V<sub>Al</sub><sup>×</sup> (site 6 of 9) in Al<sub>3</sub>NiPt (P3m1, No. 156) (supercell of 45 atoms) was studied in r²SCAN+rVV10, where its density of states within about 0.4 eV of the Fermi energy equals 0.265 states/eV per atom. Within r2SCAN, the Heusler GaNi<sub>2</sub>Ti(110) surface (Fm-3m, No. 225) (6.2 Å thick layer) is found to have a density of states within about 0.2 eV of the Fermi energy of 0.603 states/eV per atom. the Au<sub>3</sub>YCa<sub>2</sub>(010) surface (Cmmm, No. 65) (22.8 Å thick layer) was studied in r²SCAN+SOC, where its computed band gap E<sub>g</sub> equals 0.00 eV. the Cd<sub>5</sub>S<sub>3</sub>SeTe(010) surface (Imm2, No. 44) (4.3 Å thick layer) was studied in BEEF-vdW, where its ionization potential (IP) equals 5.47 eV. Within PBEsol, the Fe<sub>4</sub>ScP<sub>2</sub>(001) surface (P4<sub>2</sub>/mnm, No. 136) (7.0 Å thick layer) is found to have a net spin moment of 0.87 Bohr magnetons per atom. Within MS-B86bl, Ta<sub>Ni</sub> in In<sub>3</sub>Ni<sub>2</sub> (P-3m1, No. 164) (1 of 12 replaced) is found to have a density of states within about 0.4 eV of the Fermi energy of 0.412 states/eV per atom. Mo<sub>2</sub>Nb<sub>3</sub>Ta<sub>3</sub> (R-3m, No. 166) was studied in SOGGA, where its enthalpy of formation equals -0.05 eV/atom. The (001) surface of WRh2 (I41/amd) (11.5 Å film) was studied in BEEF-vdW (remark: doubtful: it includes the strain energy of another functional's geometry), where its specific surface energy equals 3.15 J/m2. Within OFR2, SnGa<sub>5</sub>P<sub>2</sub>As<sub>2</sub>Sb<sub>2</sub> (P1, No. 1) (close dopant pair) (remark: doubtful: it includes the strain energy of another functional's geometry) is found to have a binding energy E<sub>b</sub> of the defect pair (negative for attraction) of -0.284 eV. Within HSE12, the Al<sub>5</sub>NiCo<sub>2</sub>(100) surface (I4mm, No. 107) (4.0 Å thick layer) (remark: doubtful: it includes the strain energy of another functional's geometry) is found to have a specific surface energy of 1.59 J/m2. Within PBEsol, α-titanium is found to have a volume of 16.6 A^3/atom. In the lab, it shows a volume of 17.66 Å³/atom (diffraction). Sc<sub>2</sub>Al<sub>2</sub>Na<sub>4</sub>Te<sub>3</sub>Se<sub>5</sub> (Cm, No. 8) was studied in r2SCAN, where its enthalpy of formation equals -1.31 eV/atom. Within HSE06, Ge<sub>Zn</sub> (site 1 of 8) in ZnS (zinc sulfide) (P3m1, No. 156) (1 of 24 replaced) is found to have a computed largest energy gap near the Fermi level of 2.254 eV and a computed energy gap between occupied and unoccupied states of 2.254 eV. Experiment gives undoped ZnS (phase not stated) a band gap of 3.6 eV (300 K). Within r²SCAN+D3(BJ)+SOC, Ga<sub>2</sub>NbZr<sub>3</sub>C<sub>2</sub> (P3m1, No. 156) (remark: doubtful: it includes the strain energy of another functional's geometry) is found to have an enthalpy of formation of -0.81 eV/atom. Within HSEsol, the Al<sub>4</sub>InPSb<sub>4</sub>(100) surface (I-4, No. 82) (14.4 Å thick layer) is found to have a computed minimum direct energy gap of 0.994 eV. the Pb<sub>6</sub>S<sub>5</sub>(110) surface (C2/m, No. 12) (11.8 Å thick layer) was studied in HSE06, where its work function Φ equals 3.05 eV. Within vdW-DF3-opt2, a (110) film of Y2ZnIn (about 8 Å thick) is found to have a work function Φ of 3.91 eV. B<sub>Ga</sub> in Al<sub>3</sub>GaN<sub>2</sub>P<sub>2</sub> (P3m1, No. 156) (1 of 4 replaced) was studied in r²SCAN+D3(BJ) (remark: doubtful: the cell isn't fully relaxed), where its computed largest energy gap near the Fermi level equals 0.348 eV and its computed energy gap between occupied and unoccupied states equals 0.348 eV. Cd<sub>In</sub> in InHgCl (I4/mmm, No. 139) (1 of 10 replaced) was studied in r²SCAN+rVV10, where its substitution energy E<sub>sub</sub> equals 0.47 eV. the Ag<sub>3</sub>AuLa<sub>3</sub>(010) surface (Imm2, No. 44) (9.4 Å thick layer) was studied in HSE06, where its computed band gap E<sub>g</sub> equals 0.00 eV. Within HSE06, MgSnF<sub>6</sub> (magnesium hexafluorostannate) (R-3, No. 148) is found to have a computed minimum direct energy gap of 7.694 eV. Pb<sub>Sc</sub> in GaSc<sub>3</sub>O<sub>6</sub> (R-3, No. 148) (1 of 12 replaced) was studied in TM, where its total spin moment per cell equals 1 Bohr magnetons and its largest on-site spin moment equals 0.279 Bohr magnetons. Within r²SCAN+rVV10, Ni2CuTeO6 (#146) (remark: doubtful: the cell's symmetry or starting geometry may have kept it from a lower structure) is found to have an electron spin polarization in an energy window around E<sub>F</sub> of -85.53 %. Within HSE06, Cr<sub>Ni</sub> in VNi<sub>2</sub>PO<sub>7</sub> (Cm, No. 8) (1 of 6 replaced) is found to have a substitution energy E<sub>sub</sub> of -1.92 eV.